Relaxed structures from a DFT study of interstitial Ni in TiO2 (I41/amd)

They can include metastable forms and reference structures, such as a clean host or a free molecule. Learned potentials proposed many of the starting structures, and made any amorphous part.

A periodic cell (NiO48Ti24, charge +3, atomic moments summing to 1 μB), relaxed in r2SCAN with forces of up to 0.16 eV/Å left:
73
Lattice="0 0 9.58 -7.5551 7.5551 0 -9.4438 -1.8888 4.79" pbc="T T T"
Ti -3.73 2.872 1.194
Ti -7.424 6.713 1.193
O -9.436 6.504 1.46
O -5.627 2.859 1.593
O -7.561 2.734 3.147
O -11.31 6.67 3.147
O -7.555 6.654 3.139
O -3.773 2.822 3.184
Ti -5.672 -0.951 3.603
Ti -9.428 2.719 3.568
Ti -5.648 2.813 3.6
Ti -9.449 6.692 3.569
O -9.424 4.707 3.917
O -9.452 0.897 3.961
O -5.648 0.93 4.002
O -1.858 0.961 3.96
O -13.136 4.717 4
O -5.711 4.7 3.998
O -9.435 2.812 5.508
O -9.463 6.606 5.509
O -5.625 -0.962 5.587
O -9.456 -0.928 5.588
O -13.167 2.847 5.569
O -5.719 2.828 5.584
Ti -9.434 4.707 5.771
Ti -9.418 0.945 5.994
Ti -5.658 0.933 5.986
Ti -1.901 0.914 5.993
Ti -13.166 4.729 5.986
Ti -5.703 4.69 5.984
O -7.549 0.921 6.384
O -11.312 0.969 6.394
O -3.771 0.97 6.385
O -15.05 4.697 6.361
O -11.209 4.716 6.476
O -7.667 4.71 6.478
O -1.89 0.85 7.965
O -5.658 0.922 7.962
O -9.427 0.986 7.966
O -13.224 4.701 7.974
O -5.645 4.715 7.97
Ti -7.537 0.909 8.364
Ti -11.322 0.97 8.354
Ti -3.779 0.954 8.363
Ti -15.116 4.697 8.385
Ti -11.366 4.732 8.381
Ti -7.503 4.682 8.383
O -9.434 4.711 8.489
O -7.538 -0.971 8.784
O -11.402 2.832 8.817
O -7.449 2.809 8.817
O -3.762 2.833 8.782
O -11.414 6.606 8.818
O -7.461 6.584 8.822
O -11.318 0.902 10.377
O -7.571 0.887 10.378
O -3.763 0.979 10.38
O -15.179 4.684 10.36
O -11.275 4.716 10.496
Ni -9.439 4.712 10.491
O -7.602 4.703 10.496
Ti -7.589 -1.009 10.773
Ti -11.449 2.706 10.768
Ti -7.427 2.687 10.773
Ti -11.449 6.734 10.771
O -9.439 2.919 11.042
O -13.267 2.845 11.149
O -9.453 -0.972 11.185
O -5.694 -0.983 11.172
O -11.316 2.757 12.716
O -7.542 -0.976 12.767
Ti -9.441 -1.002 13.144
Ti -13.199 2.832 13.176

A periodic cell (NiO48Ti24, charge +2), relaxed in HSE06 with forces of up to 0.21 eV/Å left:
73
Lattice="0 0 9.58 -7.5551 7.5551 0 -9.4438 -1.8888 4.79" pbc="T T T"
Ti -3.746 2.867 1.195
Ti -7.465 6.704 1.195
O -9.447 6.551 1.489
O -5.646 2.84 1.609
O -7.572 2.784 3.146
O -7.577 6.646 3.145
O -11.317 6.651 3.146
O -3.775 2.843 3.173
Ti -5.678 -0.937 3.601
Ti -9.444 2.805 3.623
Ti -5.659 2.829 3.599
Ti -9.452 6.629 3.626
O -9.45 0.938 4
O -5.661 0.945 4.008
O -1.878 0.953 4.003
O -13.178 4.727 4.008
O -9.436 4.724 4
O -5.698 4.72 4.006
O -9.441 -0.922 5.573
O -5.674 -0.943 5.566
O -13.22 2.842 5.561
O -9.451 2.839 5.55
O -5.676 2.835 5.564
O -9.458 6.604 5.552
Ti -5.667 0.944 5.985
Ti -1.899 0.93 5.989
Ti -9.432 0.956 5.996
Ti -13.207 4.736 5.973
Ti -9.444 4.719 5.989
Ti -5.681 4.709 5.969
O -11.327 0.96 6.408
O -7.558 0.958 6.404
O -3.779 0.953 6.404
O -15.091 4.728 6.398
O -11.331 4.733 6.417
O -7.559 4.727 6.418
O -5.667 0.94 7.957
O -1.893 0.9 7.96
O -9.442 0.974 7.96
O -13.23 4.714 7.97
O -9.445 4.713 7.963
O -5.659 4.723 7.969
Ti -11.363 4.73 8.348
Ti -7.529 4.719 8.347
Ti -11.333 0.945 8.371
Ti -7.551 0.939 8.367
Ti -3.781 0.959 8.364
Ti -15.115 4.724 8.388
O -7.562 -0.946 8.794
O -7.509 2.85 8.818
O -3.758 2.838 8.793
O -11.365 2.853 8.821
O -11.373 6.596 8.819
O -7.521 6.593 8.821
O -11.346 0.925 10.364
O -7.562 0.924 10.359
O -3.785 0.97 10.36
O -15.132 4.716 10.351
O -11.273 4.724 10.47
O -7.62 4.723 10.472
Ti -7.586 -0.978 10.772
Ti -11.426 2.742 10.772
Ti -7.454 2.729 10.774
Ni -9.447 4.724 10.77
Ti -11.436 6.72 10.77
O -9.445 2.899 11.072
O -9.454 -0.943 11.197
O -5.691 -0.938 11.188
O -13.244 2.841 11.185
O -11.314 2.796 12.723
O -7.56 -0.966 12.752
Ti -9.448 -0.947 13.158
Ti -13.223 2.838 13.178

A periodic cell (NiO48Ti24), relaxed in HSE06 with forces of up to 0.16 eV/Å left:
73
Lattice="0 0 9.58 -7.5551 7.5551 0 -9.4438 -1.8888 4.79" pbc="T T T"
Ti -3.77 2.842 1.194
Ti -7.519 6.645 1.193
O -5.657 2.812 1.617
O -9.446 6.712 1.604
O -7.55 2.841 3.167
O -3.772 2.838 3.17
O -11.34 6.593 3.169
O -7.549 6.584 3.168
Ti -5.67 -0.945 3.594
Ti -9.452 2.844 3.585
Ti -5.666 2.834 3.594
Ti -9.44 6.6 3.58
O -9.444 0.946 4
O -5.661 0.947 4.006
O -1.876 0.945 4.003
O -13.224 4.724 4.011
O -5.655 4.721 4.012
O -9.433 4.721 4.051
O -9.422 -0.93 5.559
O -5.671 -0.938 5.565
O -13.243 2.835 5.571
O -9.456 2.825 5.566
O -5.68 2.83 5.565
O -9.455 6.62 5.565
Ti -5.665 0.943 5.983
Ti -1.894 0.933 5.977
Ti -9.437 0.957 5.979
Ti -13.212 4.728 5.987
Ti -9.45 4.725 5.983
Ti -5.682 4.715 5.985
O -11.334 0.939 6.398
O -7.554 0.956 6.403
O -3.784 0.951 6.403
O -11.342 4.735 6.4
O -7.548 4.732 6.402
O -15.1 4.769 6.407
O -9.445 4.707 7.916
O -9.443 0.934 7.956
O -5.668 0.939 7.958
O -1.892 0.944 7.956
O -13.221 4.705 7.959
O -5.669 4.721 7.964
Ti -11.33 0.934 8.374
Ti -7.557 0.945 8.374
Ti -3.777 0.948 8.373
Ti -15.102 4.723 8.384
Ti -11.325 4.719 8.388
Ti -7.566 4.727 8.381
O -7.558 -0.949 8.797
O -11.311 2.828 8.8
O -7.561 2.829 8.797
O -3.764 2.839 8.796
O -11.318 6.617 8.797
O -7.57 6.615 8.797
O -11.373 0.932 10.352
O -7.538 0.936 10.351
O -3.809 0.957 10.35
O -15.105 4.724 10.361
O -11.431 4.723 10.363
O -7.469 4.725 10.367
Ti -7.563 -0.954 10.775
Ti -11.371 2.797 10.773
Ti -7.519 2.796 10.774
Ni -9.445 4.733 10.778
Ti -11.368 6.647 10.773
O -9.448 -0.924 11.187
O -5.679 -0.911 11.198
O -13.235 2.806 11.197
O -9.447 2.754 11.181
O -7.562 -0.96 12.75
O -11.339 2.85 12.749
Ti -9.45 -0.932 13.165
Ti -13.235 2.837 13.172

A periodic cell (NiO48Ti24, net moment 2 μB), relaxed in HSE06:
73
Lattice="0 0 9.58 -7.5551 7.5551 0 -9.4438 -1.8888 4.79" pbc="T T T"
Ti -3.76 2.853 1.184
Ti -7.494 6.673 1.187
O -5.657 2.815 1.603
O -9.451 6.673 1.557
O -7.566 2.811 3.147
O -11.334 6.609 3.147
O -7.569 6.613 3.148
O -3.783 2.842 3.163
Ti -5.67 -0.949 3.589
Ti -9.439 2.813 3.593
Ti -5.651 2.826 3.588
Ti -9.438 6.619 3.597
O -9.45 0.936 3.987
O -5.664 0.936 3.993
O -1.888 0.941 3.987
O -13.203 4.717 3.995
O -9.44 4.713 4.004
O -5.683 4.715 3.993
O -9.442 2.821 5.546
O -9.444 6.606 5.549
O -5.664 -0.952 5.555
O -9.417 -0.935 5.554
O -13.233 2.827 5.556
O -5.671 2.825 5.555
Ti -5.671 0.945 5.973
Ti -1.909 0.93 5.976
Ti -9.434 0.956 5.981
Ti -13.208 4.734 5.971
Ti -9.45 4.721 5.974
Ti -5.691 4.708 5.965
O -11.336 0.94 6.389
O -7.555 0.947 6.39
O -3.775 0.933 6.389
O -15.099 4.746 6.391
O -11.335 4.716 6.393
O -7.547 4.714 6.396
O -1.886 0.922 7.947
O -9.446 0.951 7.949
O -9.44 4.712 7.94
O -5.662 0.938 7.951
O -13.226 4.715 7.955
O -5.66 4.72 7.955
Ti -11.324 0.934 8.36
Ti -7.552 0.926 8.356
Ti -3.783 0.938 8.357
Ti -15.098 4.71 8.373
Ti -11.343 4.71 8.353
Ti -7.547 4.71 8.355
O -7.567 -0.949 8.782
O -11.338 2.835 8.795
O -7.541 2.838 8.794
O -3.758 2.835 8.783
O -11.338 6.608 8.795
O -7.552 6.604 8.797
O -11.356 0.924 10.347
O -7.54 0.928 10.344
O -3.81 0.957 10.341
O -15.105 4.716 10.348
O -11.399 4.72 10.388
O -7.505 4.718 10.387
Ti -7.58 -0.971 10.757
Ti -11.404 2.767 10.761
Ti -7.493 2.761 10.761
Ni -9.453 4.73 10.766
Ti -11.403 6.675 10.762
O -9.443 2.781 11.136
O -9.439 -0.946 11.179
O -5.683 -0.919 11.185
O -13.233 2.796 11.181
O -7.558 -0.97 12.742
O -11.327 2.822 12.724
Ti -9.445 -0.951 13.148
Ti -13.228 2.826 13.166

A periodic cell (NiO48Ti24, charge +1, net moment 1 μB), relaxed in HSE06:
73
Lattice="0 0 9.58 -7.5551 7.5551 0 -9.4438 -1.8888 4.79" pbc="T T T"
Ti -3.759 2.855 1.193
Ti -7.495 6.673 1.194
O -5.651 2.82 1.614
O -9.446 6.677 1.566
O -7.56 2.817 3.157
O -3.775 2.842 3.171
O -11.329 6.617 3.157
O -7.561 6.609 3.156
Ti -5.678 -0.94 3.596
Ti -9.447 2.819 3.601
Ti -5.662 2.832 3.596
Ti -9.448 6.618 3.603
O -9.451 0.946 3.999
O -5.662 0.945 4.007
O -1.877 0.946 4.003
O -13.204 4.726 4.007
O -9.437 4.723 4.014
O -5.676 4.721 4.006
O -9.419 -0.924 5.562
O -5.67 -0.94 5.565
O -13.234 2.839 5.565
O -9.453 2.834 5.557
O -5.679 2.833 5.563
O -9.456 6.611 5.556
Ti -5.667 0.944 5.983
Ti -1.896 0.934 5.984
Ti -9.435 0.955 5.988
Ti -13.209 4.733 5.977
Ti -9.446 4.719 5.984
Ti -5.682 4.711 5.974
O -11.331 0.944 6.401
O -3.782 0.949 6.403
O -7.556 0.959 6.402
O -11.336 4.732 6.407
O -7.557 4.728 6.408
O -15.094 4.757 6.405
O -9.445 4.714 7.945
O -5.667 0.94 7.957
O -1.893 0.926 7.958
O -9.442 0.952 7.957
O -13.222 4.712 7.964
O -5.668 4.725 7.963
Ti -11.333 0.941 8.37
Ti -7.554 0.941 8.369
Ti -3.781 0.955 8.367
Ti -15.109 4.722 8.384
Ti -11.348 4.724 8.368
Ti -7.545 4.723 8.366
O -7.561 -0.947 8.794
O -11.331 2.838 8.807
O -7.542 2.838 8.806
O -3.761 2.839 8.794
O -11.338 6.609 8.806
O -7.555 6.609 8.807
O -11.368 0.929 10.354
O -7.54 0.93 10.352
O -3.81 0.964 10.353
O -15.115 4.72 10.356
O -11.396 4.723 10.394
O -7.503 4.725 10.396
Ti -7.573 -0.966 10.771
Ti -11.399 2.772 10.772
Ti -7.488 2.762 10.773
Ni -9.45 4.733 10.768
Ti -11.4 6.685 10.771
O -9.446 2.787 11.149
O -9.451 -0.932 11.189
O -5.686 -0.917 11.195
O -13.243 2.813 11.192
O -11.33 2.83 12.736
O -7.561 -0.962 12.75
Ti -9.45 -0.94 13.158
Ti -13.229 2.838 13.175

A periodic cell (NiO48Ti24, charge +2, net moment 2 μB), relaxed in HSE06 with forces of up to 0.17 eV/Å left:
73
Lattice="0 0 9.58 -7.5551 7.5551 0 -9.4438 -1.8888 4.79" pbc="T T T"
Ti -3.752 2.885 1.176
Ti -7.46 6.709 1.176
O -5.654 2.885 1.586
O -9.435 6.68 1.586
O -7.547 2.803 3.147
O -3.771 2.838 3.146
O -7.545 6.634 3.145
O -11.321 6.652 3.145
Ti -5.655 -0.933 3.589
Ti -9.434 2.735 3.615
Ti -5.662 2.843 3.588
Ti -9.438 6.725 3.617
O -9.431 4.73 3.876
O -9.44 0.922 4.006
O -5.649 0.953 3.995
O -1.866 0.984 4.005
O -13.191 4.735 3.993
O -5.663 4.725 3.993
O -9.44 2.844 5.538
O -13.195 2.852 5.545
O -9.438 6.619 5.538
O -9.412 -0.927 5.566
O -5.673 -0.934 5.553
O -5.658 2.843 5.553
Ti -9.425 0.951 6.005
Ti -5.656 0.953 5.966
Ti -1.886 0.952 6.004
Ti -13.188 4.744 5.964
Ti -9.432 4.728 5.958
Ti -5.676 4.717 5.964
O -11.32 0.963 6.392
O -7.548 0.965 6.389
O -3.768 0.957 6.389
O -15.088 4.698 6.379
O -11.313 4.749 6.382
O -7.558 4.731 6.385
O -5.656 0.947 7.94
O -13.205 4.733 7.947
O -9.433 4.722 7.91
O -5.662 4.718 7.945
O -1.877 0.923 7.952
O -9.435 0.97 7.952
Ti -7.535 0.93 8.348
Ti -11.339 0.986 8.347
Ti -3.779 0.981 8.347
Ti -7.539 4.713 8.346
Ti -11.332 4.754 8.341
Ti -15.103 4.719 8.373
O -7.543 -0.943 8.776
O -7.506 2.838 8.796
O -3.758 2.849 8.775
O -11.359 2.853 8.796
O -11.352 6.622 8.796
O -7.502 6.61 8.798
O -7.525 0.925 10.343
O -3.798 0.985 10.344
O -15.132 4.723 10.337
O -11.354 0.945 10.356
O -11.163 4.737 10.37
O -7.712 4.727 10.372
Ti -7.463 2.73 10.745
Ti -11.405 6.734 10.743
Ti -7.559 -0.979 10.756
Ti -11.409 2.751 10.752
O -5.661 -0.967 11.165
O -9.439 -0.93 11.181
O -9.436 2.788 11.167
O -13.226 2.887 11.166
Ni -9.438 4.734 11.318
O -7.541 -0.943 12.727
O -11.323 2.817 12.723
Ti -9.42 -0.966 13.135
Ti -13.21 2.858 13.161

A periodic cell (NiO48Ti24, charge +4, net moment 2 μB), relaxed in DD-RSH-CAM with forces of up to 0.14 eV/Å left:
73
Lattice="0 0 9.58 -7.5551 7.5551 0 -9.4438 -1.8888 4.79" pbc="T T T"
Ti -3.727 2.856 1.191
Ti -7.426 6.725 1.188
O -9.439 6.497 1.481
O -5.627 2.837 1.61
O -7.559 2.733 3.126
O -11.313 6.68 3.126
O -7.568 6.666 3.115
O -3.767 2.849 3.16
Ti -5.688 -0.943 3.601
Ti -9.407 2.701 3.584
Ti -5.634 2.806 3.6
Ti -9.47 6.714 3.585
O -9.431 4.709 3.946
O -9.443 0.896 3.977
O -5.655 0.931 4.021
O -1.872 0.966 3.976
O -13.142 4.714 4.02
O -5.721 4.704 4.019
O -13.157 2.839 5.543
O -9.427 2.809 5.485
O -9.457 6.609 5.486
O -5.635 -0.965 5.558
O -9.436 -0.936 5.554
O -5.693 2.829 5.557
Ti -9.435 4.708 5.764
Ti -13.205 4.731 5.942
Ti -5.664 4.687 5.942
Ti -9.412 0.935 5.993
Ti -5.659 0.932 5.983
Ti -1.905 0.926 5.992
O -11.312 0.948 6.408
O -7.547 0.924 6.405
O -3.773 0.951 6.405
O -15.068 4.702 6.371
O -11.205 4.718 6.528
O -7.672 4.702 6.529
O -5.659 0.927 7.945
O -1.89 0.872 7.933
O -9.427 0.98 7.933
O -13.268 4.704 7.954
O -5.604 4.715 7.952
Ti -11.316 0.963 8.338
Ti -7.539 0.906 8.354
Ti -3.779 0.958 8.353
Ti -15.178 4.711 8.399
Ti -11.523 4.734 8.381
Ti -7.349 4.684 8.382
O -9.437 4.709 8.57
O -7.562 -0.964 8.802
O -7.499 2.839 8.83
O -3.752 2.825 8.8
O -11.349 2.855 8.827
O -11.372 6.578 8.831
O -7.521 6.563 8.828
O -11.327 0.91 10.343
O -7.549 0.9 10.348
O -3.774 0.964 10.348
O -15.17 4.69 10.334
O -11.256 4.712 10.494
O -7.618 4.706 10.492
Ni -9.437 4.71 10.582
Ti -7.591 -0.995 10.769
Ti -11.447 2.693 10.764
Ti -7.414 2.679 10.783
Ti -11.461 6.74 10.782
O -9.435 2.923 11.062
O -9.45 -0.966 11.199
O -5.693 -0.968 11.19
O -13.249 2.829 11.16
O -7.55 -0.994 12.74
O -11.305 2.748 12.694
Ti -9.448 -0.991 13.128
Ti -13.138 2.817 13.191

A periodic cell (NiO48Ti24, charge +3, net moment 1 μB), relaxed in DD-RSH-CAM:
73
Lattice="0 0 9.58 -7.5551 7.5551 0 -9.4438 -1.8888 4.79" pbc="T T T"
Ti -3.732 2.872 1.196
Ti -7.432 6.734 1.198
O -9.447 6.459 1.493
O -5.64 2.837 1.615
O -7.577 2.775 3.132
O -11.313 6.666 3.131
O -7.583 6.663 3.13
O -3.78 2.838 3.164
Ti -5.685 -0.933 3.612
Ti -5.655 2.824 3.61
Ti -9.435 2.808 3.652
Ti -9.46 6.636 3.653
O -9.444 0.938 4.02
O -5.664 0.945 4.021
O -1.887 0.951 4.02
O -13.185 4.724 4.016
O -9.44 4.722 4.021
O -5.696 4.721 4.016
O -9.444 2.844 5.548
O -9.458 6.603 5.548
O -9.453 -0.921 5.575
O -5.674 -0.944 5.556
O -13.212 2.844 5.551
O -5.673 2.837 5.556
Ti -5.667 0.945 5.989
Ti -1.906 0.933 6.005
Ti -9.427 0.954 6.006
Ti -13.21 4.738 5.958
Ti -9.442 4.72 6.002
Ti -5.677 4.705 5.958
O -7.558 0.95 6.413
O -11.325 0.962 6.42
O -3.779 0.954 6.413
O -15.092 4.722 6.396
O -11.33 4.731 6.43
O -7.562 4.726 6.428
O -5.667 0.941 7.948
O -1.892 0.908 7.954
O -9.443 0.971 7.954
O -13.245 4.721 7.954
O -9.444 4.718 8.015
O -5.644 4.72 7.952
Ti -11.4 4.731 8.322
Ti -7.49 4.718 8.322
Ti -11.335 0.949 8.364
Ti -7.55 0.941 8.362
Ti -3.784 0.954 8.36
Ti -15.13 4.728 8.402
O -7.564 -0.942 8.809
O -11.389 2.849 8.834
O -3.764 2.831 8.807
O -7.489 2.852 8.833
O -11.397 6.593 8.834
O -7.497 6.596 8.834
O -15.133 4.714 10.341
O -11.331 0.924 10.364
O -7.569 0.922 10.357
O -3.772 0.97 10.357
O -11.24 4.723 10.447
O -7.654 4.724 10.445
Ni -9.447 4.724 10.603
Ti -7.602 -0.982 10.774
Ti -11.458 2.713 10.775
Ti -7.418 2.703 10.778
Ti -11.473 6.744 10.778
O -9.443 2.989 11.076
O -9.455 -0.949 11.21
O -5.697 -0.94 11.194
O -13.243 2.84 11.186
O -7.554 -0.955 12.746
O -11.308 2.778 12.71
Ti -9.446 -0.948 13.154
Ti -13.205 2.83 13.193

A periodic cell (NiO48Ti24, charge +2), relaxed in DD-RSH-CAM:
73
Lattice="0 0 9.58 -7.5551 7.5551 0 -9.4438 -1.8888 4.79" pbc="T T T"
Ti -3.749 2.865 1.195
Ti -7.465 6.704 1.195
O -9.446 6.547 1.511
O -5.647 2.833 1.621
O -7.57 2.783 3.14
O -7.573 6.65 3.138
O -11.319 6.655 3.14
O -3.778 2.839 3.162
Ti -5.676 -0.938 3.603
Ti -9.444 2.803 3.619
Ti -5.66 2.829 3.603
Ti -9.451 6.633 3.621
O -9.448 0.939 4.012
O -5.663 0.945 4.019
O -1.882 0.953 4.015
O -13.191 4.725 4.018
O -9.44 4.724 4.003
O -5.69 4.721 4.018
O -9.448 2.839 5.538
O -9.455 6.608 5.539
O -9.437 -0.924 5.562
O -5.673 -0.943 5.557
O -13.221 2.841 5.553
O -5.673 2.835 5.556
Ti -5.667 0.945 5.985
Ti -1.9 0.935 5.993
Ti -9.433 0.954 5.998
Ti -13.211 4.735 5.971
Ti -9.444 4.721 5.988
Ti -5.678 4.71 5.969
O -11.329 0.954 6.414
O -7.558 0.953 6.411
O -3.779 0.951 6.411
O -15.093 4.732 6.408
O -11.333 4.731 6.429
O -7.559 4.725 6.429
O -5.668 0.941 7.946
O -9.443 0.966 7.949
O -1.891 0.913 7.95
O -13.23 4.717 7.958
O -9.444 4.718 7.96
O -5.659 4.723 7.957
Ti -7.525 4.719 8.35
Ti -11.335 0.946 8.366
Ti -7.552 0.939 8.363
Ti -3.781 0.957 8.361
Ti -15.115 4.725 8.391
Ti -11.366 4.728 8.351
O -7.56 -0.945 8.804
O -11.371 2.848 8.828
O -7.507 2.848 8.826
O -3.766 2.835 8.803
O -11.378 6.598 8.827
O -7.516 6.597 8.828
O -7.554 0.926 10.347
O -3.788 0.967 10.348
O -15.124 4.718 10.343
O -11.348 0.928 10.352
O -11.27 4.723 10.449
O -7.623 4.724 10.45
Ti -7.585 -0.974 10.773
Ti -11.426 2.742 10.772
Ti -7.456 2.731 10.775
Ni -9.446 4.723 10.771
Ti -11.434 6.717 10.772
O -9.446 2.901 11.094
O -9.453 -0.942 11.203
O -5.689 -0.934 11.2
O -13.243 2.832 11.196
O -7.557 -0.958 12.742
O -11.318 2.792 12.718
Ti -9.445 -0.947 13.154
Ti -13.222 2.835 13.181

A periodic cell (NiO48Ti24, charge +2, net moment 2 μB), relaxed in DD-RSH-CAM with forces of up to 0.13 eV/Å left:
73
Lattice="0 0 9.58 -7.5551 7.5551 0 -9.4438 -1.8888 4.79" pbc="T T T"
Ti -3.747 2.867 1.194
Ti -7.447 6.723 1.195
O -5.642 2.823 1.621
O -9.445 6.613 1.567
O -7.556 2.799 3.141
O -11.334 6.64 3.141
O -7.556 6.632 3.139
O -3.775 2.837 3.161
Ti -5.678 -0.936 3.604
Ti -9.441 2.788 3.61
Ti -5.66 2.827 3.604
Ti -9.454 6.652 3.613
O -9.449 0.94 4.013
O -5.663 0.945 4.022
O -1.88 0.95 4.014
O -13.202 4.725 4.021
O -9.442 4.723 3.954
O -5.679 4.72 4.021
O -9.446 2.849 5.538
O -9.454 6.598 5.539
O -9.424 -0.914 5.564
O -5.668 -0.942 5.557
O -13.221 2.842 5.555
O -5.677 2.834 5.557
Ti -5.667 0.945 5.985
Ti -1.904 0.927 5.997
Ti -9.43 0.963 5.999
Ti -13.204 4.738 5.968
Ti -9.444 4.721 5.987
Ti -5.685 4.707 5.967
O -3.78 0.946 6.411
O -11.327 0.955 6.412
O -7.556 0.956 6.411
O -15.083 4.748 6.405
O -11.322 4.73 6.429
O -7.57 4.724 6.429
O -5.667 0.941 7.945
O -1.892 0.925 7.947
O -9.442 0.956 7.946
O -13.228 4.715 7.956
O -9.444 4.719 8.009
O -5.661 4.724 7.955
Ti -7.55 0.937 8.363
Ti -11.335 0.952 8.362
Ti -3.784 0.956 8.361
Ti -15.12 4.724 8.395
Ti -11.381 4.73 8.356
Ti -7.51 4.717 8.357
O -7.56 -0.947 8.806
O -11.354 2.832 8.827
O -7.522 2.833 8.825
O -3.768 2.837 8.805
O -11.362 6.612 8.826
O -7.53 6.614 8.827
O -7.545 0.92 10.347
O -3.797 0.973 10.348
O -15.123 4.716 10.345
O -11.362 0.917 10.353
O -11.336 4.721 10.398
O -7.559 4.725 10.397
Ti -7.587 -0.976 10.773
Ti -11.444 2.724 10.772
Ti -7.441 2.718 10.774
Ni -9.447 4.724 10.772
Ti -11.449 6.73 10.773
O -9.447 2.837 11.148
O -9.454 -0.943 11.202
O -5.695 -0.925 11.2
O -13.252 2.817 11.194
O -7.559 -0.955 12.741
O -11.334 2.807 12.719
Ti -9.445 -0.952 13.151
Ti -13.216 2.834 13.185

A periodic cell (NiO48Ti24), relaxed in DD-RSH-CAM with forces of up to 0.10 eV/Å left:
73
Lattice="0 0 9.58 -7.5551 7.5551 0 -9.4438 -1.8888 4.79" pbc="T T T"
Ti -3.758 2.868 1.199
Ti -7.467 6.717 1.201
O -9.453 6.553 1.506
O -5.657 2.843 1.612
O -7.577 2.781 3.141
O -11.325 6.656 3.142
O -7.579 6.653 3.14
O -3.787 2.842 3.164
Ti -5.661 -0.938 3.613
Ti -9.43 2.806 3.624
Ti -5.656 2.83 3.612
Ti -9.443 6.636 3.631
O -9.456 0.934 4.004
O -5.667 0.939 4.016
O -1.887 0.953 4.007
O -13.191 4.72 4.015
O -9.445 4.716 4.002
O -5.699 4.722 4.015
O -9.434 2.831 5.541
O -9.441 6.609 5.544
O -9.431 -0.925 5.57
O -5.66 -0.949 5.558
O -13.21 2.832 5.554
O -5.67 2.833 5.558
Ti -5.678 0.947 5.985
Ti -1.915 0.934 5.992
Ti -9.441 0.964 6.006
Ti -13.216 4.738 5.978
Ti -9.455 4.723 5.986
Ti -5.694 4.71 5.967
O -3.771 0.937 6.409
O -11.337 0.958 6.414
O -7.554 0.952 6.408
O -15.099 4.727 6.398
O -11.33 4.721 6.423
O -7.552 4.717 6.427
O -1.888 0.908 7.95
O -5.663 0.942 7.951
O -9.444 0.976 7.95
O -13.234 4.721 7.961
O -9.442 4.721 7.96
O -5.655 4.723 7.962
Ti -11.355 4.724 8.341
Ti -7.521 4.719 8.343
Ti -11.332 0.948 8.363
Ti -7.545 0.937 8.356
Ti -3.776 0.947 8.358
Ti -15.11 4.721 8.392
O -7.566 -0.936 8.804
O -11.371 2.848 8.823
O -3.767 2.831 8.802
O -7.511 2.851 8.824
O -11.378 6.603 8.825
O -7.517 6.601 8.827
O -15.122 4.726 10.344
O -11.343 0.929 10.36
O -7.555 0.932 10.355
O -3.787 0.966 10.355
O -11.276 4.727 10.454
O -7.62 4.723 10.455
Ti -7.594 -0.975 10.767
Ti -11.446 2.737 10.764
Ti -7.458 2.734 10.769
Ni -9.448 4.73 10.773
Ti -11.442 6.718 10.772
O -9.443 2.906 11.092
O -9.44 -0.951 11.208
O -5.687 -0.94 11.194
O -13.239 2.828 11.189
O -7.554 -0.953 12.746
O -11.326 2.791 12.713
Ti -9.427 -0.948 13.153
Ti -13.208 2.831 13.188

A periodic cell (NiO48Ti24, net moment 2 μB), relaxed in DD-RSH-CAM with forces of up to 0.11 eV/Å left:
73
Lattice="0 0 9.58 -7.5551 7.5551 0 -9.4438 -1.8888 4.79" pbc="T T T"
Ti -3.754 2.868 1.196
Ti -7.449 6.722 1.198
O -9.492 6.625 1.519
O -5.64 2.841 1.629
O -11.358 6.656 3.128
O -7.646 6.663 3.095
O -7.555 2.778 3.152
O -3.775 2.842 3.159
Ti -5.676 -0.945 3.609
Ti -9.432 2.794 3.61
Ti -5.656 2.837 3.631
Ti -9.449 6.661 3.588
O -9.453 4.719 3.887
O -9.456 0.912 3.978
O -5.669 0.927 4.034
O -1.903 0.988 3.98
O -13.17 4.723 4.022
O -5.7 4.643 4.071
O -9.424 2.774 5.499
O -9.441 6.673 5.488
O -5.662 -0.951 5.561
O -9.438 -0.919 5.551
O -13.215 2.835 5.563
O -5.657 2.792 5.594
Ti -5.677 0.935 5.995
Ti -1.908 0.916 5.974
Ti -9.428 0.969 5.977
Ti -13.187 4.739 6.008
Ti -9.424 4.73 5.976
Ti -5.685 4.704 5.988
O -11.331 0.948 6.403
O -7.553 0.926 6.42
O -3.779 0.937 6.412
O -15.098 4.746 6.377
O -11.356 4.724 6.436
O -7.484 4.698 6.472
O -1.896 0.907 7.937
O -9.445 0.996 7.937
O -13.191 4.717 7.947
O -5.662 0.951 7.954
O -5.622 4.721 8.001
O -9.425 4.72 8.068
Ti -11.391 4.725 8.329
Ti -7.554 0.928 8.384
Ti -11.329 0.957 8.353
Ti -3.778 0.952 8.358
Ti -15.133 4.711 8.399
Ti -7.508 4.718 8.36
O -7.583 -0.871 8.845
O -11.36 2.834 8.823
O -7.5 2.841 8.84
O -3.745 2.833 8.811
O -11.372 6.626 8.816
O -7.524 6.613 8.815
O -11.354 0.93 10.349
O -3.817 0.975 10.35
O -7.545 0.95 10.388
O -15.12 4.716 10.391
O -11.358 4.723 10.395
O -7.56 4.734 10.413
Ni -9.46 4.732 10.746
Ti -7.592 -0.984 10.762
Ti -11.44 2.731 10.772
Ti -7.444 2.735 10.783
Ti -11.458 6.721 10.76
O -9.444 2.842 11.138
O -9.452 -0.928 11.197
O -5.705 -0.922 11.195
O -13.234 2.806 11.203
O -7.56 -0.963 12.749
O -11.327 2.792 12.718
Ti -9.439 -0.955 13.142
Ti -13.208 2.842 13.197
